Formula; Space group; System; Theory; Remark; Result; observed
Hf2GeSi3N8; Pm; -; GGA-PBEsol; -; mean electron mass 0.74 m_e; -
zinc-blende SnGe; -; (110) surface, hydrogen-terminated film, 4.3 Å thick; r²SCAN; -; electron affinity 3.2 eV; -
Mg1 O2 Zn1; R3̄m, rhombohedral; (112̄0) surface, 7.5 Å slab; PBE0@PBE; -; electron affinity 3.2 eV; -
Ge6 S2 Se1 Te3; P1, triclinic; -; GGA-PBEsol; -; "lattice constant a 4.002 Å; lattice constant b 6.860 Å; lattice constant c 10.87 Å"; -
Ga1 Mg1 Ru1 Zr1; F4̄3m, cubic; (110) surface, 6.8 Å slab; GGA-PBE; -; density of states within about 0.2 eV of the Fermi level 0.746 states/eV per atom; -
MgZnGe2O6; Pmc21; neutral Mg vacancy, 40-atom cell; GGA-PBE; -; "net spin moment of the cell 2 μB; largest spin moment on one atom 0.282 μB"; -
Co1 Ni1 Pd2; Pmm2, orthorhombic; (110) surface, 6.4 Å slab; RPBE; doubtful: it includes the strain energy of another functional's geometry; surface energy 1.2 J/m2; -
stishovite (SiO₂); P4₂/mnm, tetragonal; (110) surface, 14.8 Å slab; HSE06@PBE; -; calculated band gap 5.9 eV; bulk SiO2 (P42/mnm): optical gap = 8.75 eV (single crystal, 290 K, optical absorption threshold)
Hg1 Mg4 S5; Cm, monoclinic; Cl_S (site 2 of 5), 1 out of 15; r²SCAN; doubtful: the moment doesn't fit the electron count, so bands are partly filled on this k-mesh; "calculated widest gap near the Fermi level 1.988 eV; calculated gap between filled and empty levels 0.000 eV"; -
hexagonal ReB₂; P6₃/mmc, hexagonal; P_B, 1 out of 16; GGA-PBEsol; doubtful: it includes the strain energy of another functional's geometry; substitution energy 1.3 eV; -
Hg3 S1 Se1 Te1; P3m1, trigonal; (112̄0) surface, 4.5 Å slab; HSE; -; calculated band gap 1.9 eV; -
Ca2 F6 Mg2 O1; Pmmn, orthorhombic; -; DFT-LDA; -; volume 12 Å³/atom; -
Al2 Ga5 In1 P6 Sb2; Pm, monoclinic; -; MACE-MPA-0+D3(BJ) (machine-learned potential); -; energy of formation -0.3 eV/atom; -
Pt3 Se4 Te2; P3m1, trigonal; -; PBE+D3(BJ); -; "lattice constant a 3.874 Å; lattice constant c 14.56 Å; density 10.15 g/cm³; mean distance to the nearest neighbour 2.581 Å; mean spacing of the layers 14.56 Å"; -
CsCl-type LiHg; -; neutral V_Hg, Li-rich case, periodic cell with 32 atoms; PET-OMAD-S (machine-learned potential); -; defect formation energy 0.1 eV; -
Cu1 Mg1 Sn1; F4̄3m, cubic; neutral V_Sn, pure-element reservoirs, 24-atom supercell; r²SCAN; -; defect formation energy 2.3 eV; -
α-V₂O₅; -; two-dimensional crystal, layer count 2; DFT-LDA; -; ionization energy 9.1 eV; -
Ge1 Se4 Sn1; C2/m, monoclinic; -; r²SCAN; doubtful: the gap is so narrow that the bands may be inverted; hole mass (harmonic mean over directions) 0.632 m_e; -
Al1 C1 Ti3; Pm3̄m, cubic; neutral V_C, 35-atom simulation cell; r²SCAN; -; density of states within about 0.4 eV of the Fermi level 0.691 states/eV per atom; -
Ge1 Si3 Ta1 Ti3; Pmm2, orthorhombic; Zr_Ti (site 2 of 3), doped with 8.33% zirconium, biaxially strained by -1.2% in the ordered crystal's own (001) plane; GGA-PBEsol; -; density of states within about 0.4 eV of the Fermi level 0.576 states/eV per atom; -
zinc-blende HfC; -; (110) surface, 10.6 Å slab; GGA-PBEsol; -; "mean distance to the nearest neighbour 2.115 Å; distance between the film's outermost nuclei 8.706 Å; shortest distance between two atoms 2.082 Å"; -
wurtzite GaP; -; (112̄0) surface, 9.6 Å slab; GGA-PBE; -; calculated smallest direct gap 1.934 eV; GaP (wurtzite, P63mc): band gap = 2.13 eV (nanostructure, 4 K)
Rb2SnClI5; I4mm; -; GGA-PBEsol; -; "density 4.381 g/cm³; mean distance to the nearest neighbour 3.015 Å; lattice constant a 8.117 Å; lattice constant c 11.04 Å; mean distance from Rb to its 12 nearest neighbours 4.009 Å"; -
fluorite-type Al₂Cu; -; (110) surface, 4.0 Å slab; PBEsol+D3(BJ); doubtful: it includes the strain energy of another functional's geometry; surface energy 1.8 J/m2; -
Cu4 Ni1; -; slab cut parallel to the (001) plane, thickness ≈ 11 Å, indexed as {311} in the underlying cubic cell, Ag substituted for the outermost Cu; GGA-PBEsol; -; density of states within about 0.2 eV of the Fermi level 0.499 states/eV per atom; -
CoNiGeSi; P21; (100) surface, 4.6 Å film; r²SCAN+rVV10; -; density of states within about 0.2 eV of the Fermi level 0.643 states/eV per atom; -
S1 Se1 Zn2; R3m, rhombohedral; (112̄0) surface, 7.8 Å slab; GGA-PBEsol; -; ionization energy 5.9 eV; -
vacancy-ordered double perovskite Cs₂SnCl₆; Fm3̄m, cubic; -; DFT-LDA; -; calculated band gap 2.4 eV; optical gap = 4.89 eV (powder, diffuse reflectance)
M'-YTaO₄; -; (010) surface, 5.4 Å slab; GGA-PBEsol; -; electron affinity 3.0 eV; -
Ge1 Si1; Cm, monoclinic; -; GGA-PBE; -; "lattice constant a 13.15 Å; lattice constant b 3.968 Å; lattice constant c 5.610 Å; density 3.787 g/cm³; mean distance to the nearest neighbour 2.403 Å; β of the conventional cell 115.2 °"; -
N2 Si1 Zn1; R3̄m, rhombohedral; (112̄0) surface, 7.1 Å slab; GGA-PBEsol; -; ionization energy 4.6 eV; -
Mg3 O4 Zn1; C2/m, monoclinic; -; GGA-PBEsol; -; shortest distance between two atoms 2.095 Å; -